Q: What does DFT-PBE give for Hf<sub>4</sub>SO<sub>7</sub> (P1) (-2% uniaxial strain along [010]) (remark: doubtful)?
A: The direction-averaged hole mass m<sub>h</sub> (harmonic mean) is 1.892 m₀.

Q: What does DFT-PBE give for SnGeO4 (Cmmm) (+2% biaxial strain in the (001) plane, other dimensions held) (remark: doubtful)?
A: The min. optical phonon freq. at Γ (imag. as negative) is 132.7 cm^-1.

Task: estimate the DFT-r2SCAN result for BaPbCuO<sub>3</sub> (Imm2) (at 2.5 GPa).
Answer: DOS within ~0.2 eV of E<sub>F</sub> 0.116 states/eV per atom

Task: estimate the DFT-PBEsol result for PtCuAl (I4mm).
Answer: ΔH<sub>f</sub> -0.58 eV/atom

Q: What does DFT-PBE give for Al<sub>4</sub>P<sub>2</sub>NSb (Pmm2)?
A: The ΔH<sub>f</sub> is -0.51 eV/atom.

Q: What does DFT (LDA) give for WMo<sub>3</sub>O<sub>12</sub> (Pm)?
A: The volume is 11.9 Å3/atom.

Task: estimate the DFT-r2SCAN result for CdZnCrO<sub>4</sub> (P4<sub>3</sub>22).
Answer: calculated band gap on the k-point mesh, which may exceed the true gap (0 if below 0.1 eV) 0.00 eV

Task: estimate the DFT-PBE result for rock salt InN (Fm-3m) (+1.5% biaxial strain in the (001) plane) (remark: doubtful).
Answer: DOS within ~0.2 eV of E<sub>F</sub> 0.011 states/eV per atom

Q: What does PET-OMat-S (machine-learned potential) give for Cd5S2Se3 (I-4m2)?
A: The ΔH<sub>f</sub> is -0.63 eV/atom.

Q: What does rigid-ion Morse (force field) give for Li8GeO6 (P63cm) (-0.5% uniaxial strain along [1-100])?
A: The volume is 9.6 Å3/atom.
When unstrained Li8GeO6 (P63cm) is measured, the volume is 9.37 Å³/atom (diffraction).

Q: What does GW (G₀W₀@PBE) give for Pb<sub>2</sub>SeTe (R-3m) (+1% biaxial strain in the (0001) plane)?
A: The calculated energy gap is 0.85 eV.
In the lab, unstrained PbSe0.5Te0.5 (alloy, Fm-3m) shows a band gap of 0.3 eV (300 K, optical gap).

Task: estimate the DFT-PBEsol result for ScTaO<sub>2</sub> (Pnnm) (+0.5% biaxial strain in the (100) plane).
Answer: volume 10.7 Å3/atom